DFT results

* ScSe [P-3m1]: PBE+D3(BJ) ΔE$_{f}$ -1.52 eV atom⁻¹
* orthorhombic FeCoPtNi [Pmmm, no. 47], (001) biaxial strain, ε = -1.6%: SCAN net spin moment 1.52 Bohr magnetons per atom [measured: unstrained Fe0.25Co0.25Ni0.25Pt0.25 (alloy, Fm-3m): saturation moment per atom = 1.456 μB (50 K, isothermal magnetization curve)]
* In2Ge2O7 [Fd-3m], -2% biaxial strain in the (001) plane: r²SCAN crystallographic density D$_{x}$ 7.159 g/cm³, average nearest-neighbor distance ⟨d$_{NN}$⟩ 1.929 Å, shortest In–neighbor distance in the first coordination shell 2.094 Å, longest center-to-vertex distance in the In coordination polyhedron 2.094 Å, out-of-plane strain normal to (001) 1.349 %
* rhombohedral Sc$_{2}$O$_{3}$ [R3m, no. 160], +0.5% [1$\bar{1}$00] uniaxial strain: WC calculated energy band gap 2.91 eV [measured: unstrained Sc2O3 (Ia-3): band gap = 6.0 eV (approximate)]
* monoclinic NbRe$_{3}$S$_{4}$Se$_{4}$ [Pm, no. 6]: PBE+D3(BJ) ⟨d⟩ from the Re site to its 6 NNs 2.481 Å
* rhombohedral GeSb$_{2}$Te$_{4}$ [R$\bar{3}$m, no. 166], (10$\bar{1}$0) biaxial strain, ε = +1%: PET-OMAD-S (machine-learned potential) volume 28.9 A^3/atom
* hexagonal close-packed La, under biaxial strain of +3% in the (0001) plane, other dimensions fixed: PET-OMat-S (machine-learned potential) strain-induced change in total energy 9.424 meV per atom, avg. in-plane stress (+ = tension) 1.292 GPa
* cubic Fe [Fm$\bar{3}$m, no. 225]: GGA-PBEsol (remark: doubtful) density of states N(E) averaged over approximately E$_{F}$ ± 0.2 eV 1.635 states/eV per atom, Fermi-surface average of v$_{F}$ 3.698 10⁵ m/s, G$_{VRH}$ 191.4 GPa, E$_{VRH}$ 478.3 GPa, elastic constant C$_{11}$ 470.9 GPa, elastic constant C$_{12}$ 242.0 GPa [measured: Fe (Im-3m): Young's modulus = 207 GPa (annealed); Fe (α bcc, Im-3m): shear modulus = 82 GPa]
* hexagonal Pd$_{3}$Au$_{3}$Sn$_{2}$ [P$\bar{6}$m2, no. 187]: MACE-MPA-0 (machine-learned potential) softest optical mode frequency at q = 0 (negative if unstable) 13.59 cm-1
* FePt2 [I4/mmm], on the lattice of FeNi2: GGA-PBEsol net spin moment 0.80 Bohr magnetons per atom
* tetragonal BaCaSn$_{2}$O$_{6}$ [P4/mmm, no. 123]: LAK (remark: doubtful) orientationally averaged effective hole mass (harmonic average) 1.069 m_0
* hexagonal Ag$_{2}$InSn [P$\bar{6}$m2, no. 187], -0.75% [0001] uniaxial strain: GGA-PBE lattice parameter a 3.330 Å, unit-cell parameter c 9.229 Å, crystallographic density D$_{x}$ 8.419 g/cm³, average nearest-neighbor distance ⟨d$_{NN}$⟩ 2.982 Å, shortest Ag–neighbor distance in the first coordination shell 2.961 Å, longest center-to-vertex distance in the Ag coordination polyhedron 3.330 Å